DFT results

We ran DFT (LDA) on VAsP (C2/m) and found that its V/N is 14.3 Å³/atom. When CuTiZr (I4mm) is calculated with MS-B86bl, the average DOS within approximately ±0.2 eV of the Fermi level is 0.592 states/eV per atom and the Fermi-surface average of v_F is 3.348 10⁵ m/s. We ran PET-MAD-S 1.6 (machine-learned potential) on Cd2Sn2AsBiSb2 (C2) (on the lattice of Zn2Sn2AsBiSb2) (remark: without LO-TO splitting) and found that its top zone-centre optical mode is 235 cm^-1. We ran DFT-r2SCAN on Zn3Pt3Zr2Hf (Amm2) and found that its lowest optical phonon frequency at Γ (imaginary shown as negative) is 89.63 cm^-1. We ran HSE12+SOC on Sc3Ga2N5 (R3m) (cell parameters taken from Ga2Al3N5) and found that its computed E_gap is 4.52 eV. We ran LAK on Be2Mg3Se5 (R3m) and found that its directionally averaged hole effective mass (harmonic mean) is 0.686 m_e. We ran PET-MAD-S 1.6 (machine-learned potential) on MgAgKSeS (P-1) and found that its lowest optical phonon frequency at Γ (imaginary shown as negative) is 33.83 cm^-1. When Fr2RbH3 (I4/mmm) (-1% biaxial strain in the (100) plane) is calculated with DFT-r2SCAN, the cell parameter along the c axis is 18.81 Å, the theoretical density is 4.679 g/cm³, the avg. NN distance r_NN is 3.053 Å, the shortest Rb–X distance (X in the first shell) is 2.961 Å, the distance from Rb to its farthest first-shell neighbor is 3.176 Å and the strain perpendicular to the (100) plane is 0.486 %. When TaNb2Ru3Ni3Cu3 (P-1) is calculated with SevenNet-0 (machine-learned potential) (remark: doubtful: it relaxed to a cell whose proportions differ from the given one's by over 8%), the V/N is 13.8 Å³/atom. When Ga3InP2As2 (P3m1) is calculated with DFT-r2SCAN, the theoretical density is 4.873 g/cm³, the avg. NN distance r_NN is 2.421 Å, the lattice parameter a is 3.989 Å, the cell parameter along the c axis is 13.25 Å and the average of the 4 shortest interatomic distances from the P site is 2.410 Å. We ran DFT-PBEsol on ZrHf3N4 (Pmmm) (remark: without LO-TO splitting) and found that its top zone-centre optical mode is 543 cm^-1. When AlSr2O4 (I4/mmm) is calculated with DFT-r2SCAN (remark: without LO-TO splitting), the top zone-centre optical mode is 636 cm^-1. When W2CoIr3 (R-3m) (on the lattice of Nb2CoIr3) is calculated with DFT-r2SCAN, the net spin moment is 0.42 Bohr magnetons per atom. When perovskite potassium zinc fluoride (Pm-3m) is calculated with PET-MAD-S 1.6 (machine-learned potential), the isotropic average of the lattice thermal conductivity tensor at 300 K is 3.452 W/mK and the average κ_L at 300 K (isotopically pure) is 3.464 W/mK. When it is measured, the thermal conductivity is 5.5 W/(m K) (295 K). We ran PET-OMAD-S (machine-learned potential) on Ni6CuNb (Cmmm) and found that its V/N is 11.3 Å³/atom. We ran DFT-HSE06 on MgCu2GeS2Te2 (Fmm2) and found that its V/N is 23.7 Å³/atom. When AlZnSc2 (Pmma) is calculated with DFT-r2SCAN, the V/N is 18.9 Å³/atom. When Cd5ZnSeS3Te2 (Cm) (-3% biaxial strain in the (010) plane, other dimensions held) is calculated with DFT-r2SCAN (remark: without LO-TO splitting), the top zone-centre optical mode is 317 cm^-1. We ran DFT-r2SCAN on Ga3InP2Sb2 (P3m1) (+3% equibiaxial strain in (0001)) and found that its average DOS within approximately ±0.2 eV of the Fermi level is 0.037 states/eV per atom, its E(ε) − E(0) is 19.58 meV per atom and its avg. in-plane stress (+ = tension) is 3.824 GPa. When ZrSSe (P2_1/m) ((100)-plane biaxial strain: +1.5%, cell clamped out of plane) is calculated with GW (G0W0@PBE) (remark: doubtful: the step to a band edge, which was taken from another method's bands, may not hold here), the computed E_gap is 1.44 eV. When ZrSSe (P-3m1) is measured, the band gap is 1.46 eV (single crystal, n-type, approximate). We ran HSE06+BSE on MgZn3O4 (Cmmm) and found that its refractive index at 589 nm including excitonic effects is 2.116. We ran DFT-PBEsol on GaIn2P2Sb (Cm) and found that its V/N is 26.2 Å³/atom. We ran mBEEF on AlIrFeTa (F-43m) and found that its average DOS within approximately ±0.2 eV of the Fermi level is 0.314 states/eV per atom, its Fermi-surface average of v_F is 3.883 10⁵ m/s, its near-E_F spin polarization is 94.98 % and its max. atomic spin moment m_s is 1.291 Bohr magnetons. When IrRuMnNb (F-43m) (-0.5% equibiaxial strain in (111)) is calculated with HSE12s, the V/N is 14.9 Å³/atom. We ran DFT-PBEsol on Ni4Co4As3P (I4mm) (remark: doubtful: the average over energy may be far from the value at the Fermi level itself, and can even change the other way) and found that its average DOS within approximately ±0.4 eV of the Fermi level is 0.521 states/eV per atom. We ran vdW-DF3-opt1 on Co2AsPO8 (P-1) and found that its average electron effective mass is 1.06 m_e. When In2NiAgAu2 (C2) is calculated with r2SCAN+SOC, the average DOS within approximately ±0.2 eV of the Fermi level is 0.407 states/eV per atom. When Ba3Sb2O8 (R-3m) (-2.4% equibiaxial strain in (0001)) is calculated with DFT (LDA), the computed E_gap is 2.84 eV. When BiRbFr2F6 (Fm-3m) is calculated with DFT-HSE06, the lattice parameter a is 9.947 Å, the theoretical density is 5.766 g/cm³, the avg. NN distance r_NN is 2.558 Å and the avg. NN distance (F) is 2.259 Å. We ran DFT (LDA) on CuCdSb2 (Amm2) and found that its average DOS within approximately ±0.2 eV of the Fermi level is 0.345 states/eV per atom and its Fermi-surface average of v_F is 9.613 10⁵ m/s. We ran DFT-r2SCAN on InAuSb2 (P-4m2) (on the lattice of InGaSb2) and found that its lowest optical phonon frequency at Γ (imaginary shown as negative) is 20.06 cm^-1. We ran vdW-DF3-opt2 on PdYP (P6_3/mmc) and found that its elastic constant C44 is 45.31 GPa, its polycrystalline Poisson's ratio ν (Hill average) is 0.320, its v_L (polycrystal) is 5.270 km/s, its transverse wave speed c_T in a polycrystalline solid is 2.710 km/s and its Debye temperature derived from elastic moduli is 341.1 K.